DFT results

crystal & symmetry & case & experiment & theory & remark & result \\
\hline
Li$_4$HgSb$_2$ & R$\bar{3}$m & - & - & PET-OMAD-S+D3(BJ) (machine-learned potential) & - & lowest optical phonon at the zone centre (negative if imaginary) -37.99 cm⁻¹ \\
beta-diarsenic tritelluride & R$\bar{3}$m & (0001) plane strained biaxially by +1.6% & - & r²SCAN+D3(BJ) & - & strain normal to the (0001) plane -2.028 % \\
GaPbO3 & P-31m & - & - & MACE-MPA-0 (machine-learned potential) & - & bulk modulus 29 GPa \\
ScRh$_2$NiB & P4/mmm & (110) plane strained biaxially by +1.5% & - & hybrid DFT (HSE06) & - & lowest optical phonon at the zone centre (negative if imaginary) 122.2 cm⁻¹ \\
chalcopyrite zinc tin antimonide & - & (001) in-plane biaxial strain of +3.6%, no out-of-plane cell relaxation & - & DFT-PBEsol & without LO-TO splitting & top optical phonon 177 cm-1 \\
germanium disulphide (GeS$_2$) & P3$_1$21 & (0001) plane strained biaxially by +1.5% & unstrained GeS2 (I-42d): volume = 22.88 Å³/atom (diffraction) & HISS & - & volume 24 Å³/atom \\
Sc$_3$Cu$_4$Si$_2$ & P$\bar{6}$2m & - & - & r²SCAN+SOC & - & volume 15 Å³/atom \\
Mn3ZnC & Pm-3m & +2.4% biaxial strain in the (110) plane, other dimensions held & - & hybrid DFT (HSE06) & - & lowest optical phonon at the zone centre (negative if imaginary) 122.4 cm⁻¹ \\
CaAuPdGe$_2$ & I$\bar{4}$m2 & - & - & DFT (r2SCAN) & - & energy of formation -0.6 eV/atom \\
Si$_3$C & R3m & - & - & DFT-PBEsol & - & resistivity from phonons at 300 K (in the basal plane) 23.43 μΩ cm; resistivity from phonons at 300 K (along c) 23.86 μΩ cm; electron-phonon coupling constant λ 0.611; electrons' mean free path at 300 K 6.599 nm \\
Al5P3As2 & Imm2 & - & - & DFT (r2SCAN) & without LO-TO splitting & top optical phonon 447 cm-1 \\
Ti$_2$PdAl$_3$ & R$\bar{3}$m & in the Zr$_2$PdAl$_3$ lattice & - & HSE12s & - & net moment 0.5 μB/atom \\
K$_4$ZnSb$_2$ & R$\bar{3}$m & (10$\bar{1}$0) plane strained biaxially by +2% & - & DFT (r2SCAN) & without LO-TO splitting & top optical phonon 277 cm-1 \\
Sc$_4$S & R$\bar{3}$m & - & - & r²SCAN+SOC & - & volume 23 Å³/atom \\
CsKOsO$_4$ & I$\bar{4}$ & - & - & DFT (r2SCAN) & - & energy of formation -1.5 eV/atom \\
SrHfV2O8 & C2/m & +0.75% uniaxial strain along [001] & - & rSCAN & - & computed band gap 3.4 eV \\